DFT results

crystal  symmetry  case  functional  remark  result  lab value
Sn₂ZrS₃Te₃  P3m1  -0.8% uniaxial strain parallel to [11-20]  rev-vdW-DF2  -  atomic volume 27.0 Å^3/atom  -
C₂H₆Cl₅TaTe  Cmc2₁  pressurized to 3 GPa  rVV10  doubtful  me* 2.96 m0  -
UIr₃B₂  P6/mmm  -  r2SCAN  -  density of states N(E) averaged over approximately EF ± 0.2 eV 0.484 states/eV per atom; spin polarisation near the Fermi level 51.89 %; maximum spin magnetic moment on a single atom 2.107 μ_B  -
BaLuCuS2Te  Cmcm  -  PBEsol  -  atomic volume 25.6 Å^3/atom  -
Ba₂Y₂Si₂O  I4/mmm  -  MACE-MPA-0+D3(BJ) (machine-learned potential)  -  ΔEf -1.33 eV/atom  -
Ti₈SiGeC₄S₂  Imm2  pressurized to 4 GPa  r2SCAN  -  atomic volume 12.6 Å^3/atom  -
Fe₃GaCd₂  P4/mmm  -  MACE-MPA-0 (machine-learned potential)  -  lowest optical phonon frequency at Γ (imaginary shown as negative) 70.28 cm^-1  -
TlSbTe₂  R-3m  pressurized to 3 GPa  PBEsol  -  computed bandgap 0.00 eV  -
ICl₃  P-1  pressurized to 0.5 GPa  HSE06+D3  -  maximum distance from I to its first-shell neighbors 2.353 Å; volumetric change -7.156 %  -
B2 PuSe  -  -  HSE06  doubtful  single-crystal elastic constant C11 51.88 GPa; single-crystal elastic constant C12 74.82 GPa; single-crystal elastic constant C44 26.82 GPa  -
NiAg2Cu4  R3m  at 15 GPa  PBEsol  -  magnetic moment 0.00 μB per atom  -
TiO2(B)  C2/m  -0.5% uniaxial strain along [100]  HSE06  -  computed min. direct gap 4.558 eV  unstrained TiO2 (anatase, I41/amd): smallest direct gap = 3.5 eV
Fe₂Ni  Immm  ε_biax = -1% in the (010) plane  r2SCAN  doubtful: it relaxed to a cell whose proportions differ from the given one's by over 8%  density of states N(E) averaged over approximately EF ± 0.2 eV 0.533 states/eV per atom; average Fermi velocity 4.612 10⁵ m/s; spin polarisation near the Fermi level -51.43 %; maximum spin magnetic moment on a single atom 2.905 μ_B; strain energy 1.114 meV/atom; direction-averaged in-plane stress σip (positive for tension) -1.531 GPa  -
BaMnOsO₆  P312  ε_biax = -3% in the (0001) plane  PBEsol  -  computed bandgap 0.00 eV  -
Li₂Cd₂PSb  R3m  -  r2SCAN  without LO-TO splitting  highest optical phonon frequency at Γ 310 cm^-1  -
Zr2PtNiSi4  Cmc21  +0.75% biaxial strain in the (001) plane  r2SCAN  -  density of states N(E) averaged over approximately EF ± 0.4 eV 0.462 states/eV per atom; strain energy 1.233 meV/atom; direction-averaged in-plane stress σip (positive for tension) 1.703 GPa  -
Hf6GeSi  Pm-3  -  r2SCAN+rVV10  -  computed bandgap 0.00 eV  -
1T-Nb₂CS₂  -  pressurized to 0.5 GPa  LDA  -  atomic volume 15.1 Å^3/atom  Nb2CS2 (P-3m1) at ambient pressure: volume = 15.82 Å³/atom (diffraction)
epsilon-W₂C  -  -  HSE06  -  computed bandgap 0.00 eV  W2C (hexagonal): band gap = 0 eV (a metal, no gap)
AlMoIrRh  Pmmm  -  HSE06  -  density of states N(E) averaged over approximately EF ± 0.2 eV 0.682 states/eV per atom; average Fermi velocity 4.224 10⁵ m/s; Hill shear modulus 53.17 GPa; Young's modulus (Voigt–Reuss–Hill average) 149.5 GPa; Poisson's ratio (Voigt–Reuss–Hill average) 0.406; vL (polycrystal) 5.243 km s⁻¹  -
Pd₃Al  Cmmm  -  HSE06  doubtful  average Fermi velocity 5.514 10⁵ m/s  -
Mn₂Pt₃Al  P4mm  -  optB88-vdW  -  density of states N(E) averaged over approximately EF ± 0.2 eV 0.605 states/eV per atom; spin polarisation near the Fermi level 24.33 %; maximum spin magnetic moment on a single atom 3.505 μ_B  -
Rb3CoH6  Fm-3m  -  r2SCAN  -  median optical excitation energy 7.064 eV  -
GaBiS  C2/m  -  HSE06+D3  -  minimum first-shell coordination distance d_min of Bi 2.689 Å; maximum distance from Bi to its first-shell neighbors 2.971 Å  -